Computed values

r²SCAN+rVV10 predicts that a film of P2_1/c XeF4(10-2) on P4mm BaTiO3(110) has a work of separation of 1.57 J/m², a shortest distance across of 1.91 Å and an interface dipole of 2.21 eV.
r²SCAN gives Sr3PtSn3 in Imm2 a formation energy of -0.8 eV/atom.
r²SCAN+rVV10 predicts that SiH/phosphorene bilayer has a binding energy of 10.4 meV/Å², a spacing of 2.70 Å and an interface dipole of -0.0298 eV.
r²SCAN gives the Mn4FeGa3(2-1-12) surface in P-31m a surface energy of 1.5 J/m2.
r²SCAN gives the ZrNiGa(10-11) surface in P-62m (no spin) a surface energy of 2.0 J/m2.
r²SCAN+rVV10 predicts that P4/mmm TiAl(001) on F-43m GaP(100), fit 2 (remark: this method failed a lab check: work of separation) has a work of separation of 3.75 J/m².
r²SCAN+rVV10 gives ML WS2 contacted by Y(10-10) a unrelaxed work of separation of 1.87 J/m², a spacing of 2.00 Å, a work function of the contact of 3.49 eV and a change of vacuum level on adding the sheet of 1.01 eV.
r²SCAN+rVV10 predicts that R-3m As(0001) on Fm-3m KF(100) has a shortest distance across of 3.48 Å and an interface dipole of 0.522 eV.
r²SCAN+rVV10 predicts that a film of Pm-3m Ti3AlC(100) on Pnma CoB(001), coincidence cell 4 has a work of separation of 4.50 J/m², a shortest distance across of 1.72 Å and a contact potential of -0.523 eV.
HSE06 + spin-orbit coupling predicts that Ge/Al0.0625Ga0.9375As0.6875P0.125Sb0.1875 on GaAs(110) (remark: this method failed a lab check: barrier for electrons) has an electron barrier from the first layer into the second of 0.151 eV.
r²SCAN+rVV10 predicts that P-4m2 Si3Ge(112) [diamond structure (110)] on Fd-3m Ge(110) has a work of separation of 2.93 J/m², a shortest distance across of 2.41 Å and an interface dipole of -0.00936 eV.
r²SCAN+rVV10 gives Fm-3m Na2O(110) on I41/a CaMoO4(001), fit 3 a work of separation of 0.829 J/m², a shortest distance across of 2.16 Å and an interface dipole of -1.54 eV.
r²SCAN+rVV10 with HSE06 band edges gives HfSSe/HfS2 bilayer an electron barrier from the lower sheet into the upper of 0.0780 eV.
r²SCAN+rVV10 predicts that 2L-InTeBr (remark: this method failed a lab check: normal stiffness) has a normal stiffness of 32.6 GPa/nm.
HSE06 + spin-orbit coupling predicts that the junction between Ga0.25Al0.75N and AlN on a (0001) AlN substrate has an electron barrier from the first layer into the second of 0.460 eV, a calculated first layer's gap of 5.04 eV and a calculated second layer's gap of 5.64 eV.
r²SCAN+rVV10 with HSE06 band edges predicts that P6_3/mmc Ti(0001)/Fm-3m ZrO2(110) (remark: this method failed a lab check: a barrier's change between two metals on one substrate) has an electron barrier of 0.455 eV and a hole barrier of 4.54 eV.
r²SCAN+rVV10 predicts that a film of I4/mcm Ta5Si3(211) on Im-3m W(110) has a work of separation of 5.13 J/m², a shortest distance across of 2.40 Å and a contact potential of -0.483 eV.
r²SCAN+rVV10 with HSE06 band edges predicts that the P4_2/nmc ZrO2(100)/F-43m CdS(110) heterojunction has a valence offset (film less substrate) of -1.69 eV and a conduction offset (film less substrate) of 1.89 eV.
r²SCAN+rVV10 gives P4/mmm TiAl(001) on Fm-3m PbSe(100) a shortest distance across of 2.53 Å and an interface dipole of 0.239 eV.
HSE06 + spin-orbit coupling predicts that Ge/AlAs0.9375P0.0625 on Ge(110) (remark: this method failed a lab check: barrier for electrons) has an electron barrier from the first layer into the second of -0.0248 eV.
r²SCAN with hybrid band edges gives the GaN–Si0.6Sr0.4O0.97N0.42 interface (remark: a learned potential made the glass) a hole barrier of 0.361 eV.
r²SCAN+rVV10 predicts that a film of P6_3/m LaBr3(10-10) on P6_3/mmc MoSe2(0001) has a work of separation of 0.181 J/m², a shortest distance across of 3.53 Å and an interface dipole of -0.0151 eV.
r²SCAN+rVV10 predicts that a film of P6/mmm SrAg5(0001) on R-3m PdCoO2(0001) has a work of separation of 3.66 J/m², a shortest distance across of 2.14 Å and a contact potential of -4.15 eV.
r²SCAN+rVV10 gives Im-3m Ra(110) on Pnma PtSi(011) a work of separation of 1.96 J/m², a shortest distance across of 3.18 Å and a contact potential of -2.69 eV.
r²SCAN+rVV10 predicts that Fm-3m Al(110) on Fm-3m Co2MnAl(110), fit 3 has a work of separation of 3.06 J/m², a shortest distance across of 2.35 Å and a contact potential of -0.575 eV.
r²SCAN with HSE06 band edges predicts that Zr3W on amorphous SiO2 (remark: a learned potential made the glass; doubtful) has a hole barrier of 5.65 eV.
r²SCAN gives 8H-ZnS a volume of 20 Å³/atom. Measurements on it find a volume of 19.71 Å³/atom (8-layer polytype, diffraction).
r²SCAN+rVV10 with HSE06 band edges predicts that the P2_12_12_1 ZnO2H2(001)/F-43m CdTe(110) heterojunction has a valence offset (film less substrate) of -2.38 eV and a conduction offset (film less substrate) of 1.26 eV.
r²SCAN+rVV10 gives P63/mmc TiSe(10-10) on Fm-3m NbN(100), fit 2 a work of separation of 0.860 J/m², a shortest distance across of 2.76 Å and a contact potential of 0.811 eV.
r²SCAN+rVV10 with HSE06 band edges predicts that P4/nmm ZrSiSe(001)/I-42m Cu2CdSiTe4(110) (remark: this method failed a lab check: a barrier's change between two metals on one substrate) has an electron barrier of 0.795 eV and a hole barrier of 0.345 eV.
r²SCAN+rVV10 with HSE06 band edges gives Pnnm CuSe2(010)/Cmc2_1 Si2N2O(110) (remark: this method failed a lab check: a barrier's change between two metals on one substrate) an electron barrier of 4.69 eV and a hole barrier of 1.96 eV.
r²SCAN+rVV10 with HSE06 band edges gives the R-3m Sr3P2O8(0001)/P-3m1 BaMg2Sb2(0001) heterojunction a valence offset (film less substrate) of -3.55 eV and a conduction offset (film less substrate) of 2.82 eV.